First-principles data

Crystal  Symmetry  Case  Functional  Remark  Result  observed
FeMn2O3  P2/m, monoclinic  biaxially strained by -1.5% in the (001) plane  GGA-PBE  -  cell volume per atom 10.4 A^3/atom  -
rock salt indium nitride  -  same cell size and shape as HfN  WC  -  ν_VRH 0.276; speed of sound (longitudinal, polycrystalline) 7.124 km/s; v_t (polycrystal) 3.961 km/s; elastic Debye temperature θ_D 583.0 K  unstrained InN (P63mc): Debye temperature = 660 K (298 K)
LaMnSi2  Cmcm, orthorhombic  biaxially strained by -1% in the (010) plane  GGA-PBEsol  -  DOS near E_F (about ±0.2 eV) 0.418 states/eV per atom; spin polarization around the Fermi energy -13.97 %; max. atomic spin moment m_s 1.775 μB; energy difference ΔE with respect to the unstrained lattice 2.563 meV/atom; mean biaxial stress (tension positive) -2.377 GPa  unstrained LaMnSi2 (Cmcm): ordered moment = 2.07 μB (for Mn, 2 K, neutron powder diffraction)
HfO6Sr2Ti  P4/m, tetragonal  -  GGA-PBEsol  -  cell volume per atom 12.7 A^3/atom  -
PtSTe  R3m  -  r²SCAN+D3(BJ)  -  average Fermi velocity 3.969 10⁵ m/s  -
GaN2Y  P3m1, trigonal  -  GW (G0W0 from PBEsol)  -  theoretical E_g 1.74 eV  -
BGaN4Sc2  Pm, monoclinic  same cell size and shape as GaAl2BN4  GGA-PBE  -  electron band mass 0.61 m0  -
Co2O4Ru  Imma, orthorhombic  uniaxially strained by -1% along [010]  GGA-PBE  -  lattice parameter a 5.572 Å; lattice constant b 5.897 Å; c 8.657 Å; density 6.606 g/cm3; mean NN distance 1.954 Å; shortest Co nearest-neighbour distance 1.937 Å  -
cubic cadmium sulfide  F-43m, cubic  -  r²SCAN+D3(BJ)  -  energy relative to wurtzite 2.23 meV/atom  -
Ag2In4Sn  I4mm, tetragonal  biaxially strained by +0.8% in the (100) plane  GGA-PBE  -  theoretical E_g 0.00 eV  -
niobium dioxide  I41/amd, tetragonal  biaxially strained by -3% in the (001) plane  GGA-PBEsol  -  (001) out-of-plane strain 0.987 %  -
MgPbPt  Imma, orthorhombic  -  PET-OMAD-S (machine-learned potential)  without LO-TO splitting  highest phonon wavenumber at q = 0 (without LO–TO splitting) 298 cm-1  -